RPA@r2SCAN predicts that CaPtAl2 (R3m) has a formation energy of -0.78 eV/atom.
PBEsol gives tetragonal AgZnAsS4 (I-4) an elastic constant C13 of 29.52 GPa, an elastic constant C33 of 57.06 GPa, an elastic constant C44 of 29.40 GPa, a Poisson's ratio (Hill average) of 0.255, a longitudinal speed of sound in a polycrystal of 4.013 km/s and a transverse speed of sound in a polycrystal of 2.303 km/s.
MS-B86bl gives tetragonal silver(II) oxide (AgO) (P42/mmc) a volume of 14.9 Å³/atom. When AgO (C2/c) is measured, the volume is 13.33 Å³/atom (diffraction).
PET-MAD-S 1.6+D3(BJ) (machine-learned potential) gives tetragonal Ga8Sb5As3 (I-4m2) a mean lattice thermal conductivity at 300 K of 21.65 W/(m K), a lattice thermal conductivity across the c axis at 300 K of 21.43 W/(m K), a lattice thermal conductivity along the c axis at 300 K of 22.10 W/(m K) and a mean lattice thermal conductivity at 300 K with a single isotope of each element of 22.02 W/(m K).
MS-B86bl gives beta-AgMgSb (P4/nmm) a density of states within about 0.4 eV of the Fermi level of 0.352 states/eV per atom.
HSE06 predicts that hexagonal Ti-Zn-Al compound Ti2ZnAl3 (P63/mmc) has a lowest optical phonon at the zone centre (negative if imaginary) of 87.87 cm⁻¹.
r2SCAN predicts that cubic Hf-Pd-Ag-Al compound HfPdAgAl (F-43m) (remark: without LO-TO splitting) has a highest zone-center phonon frequency of 226 cm-1.
r2SCAN predicts that trigonal Ga3NPAs (P3m1) (5 GPa) has a volume of 17.1 Å³/atom.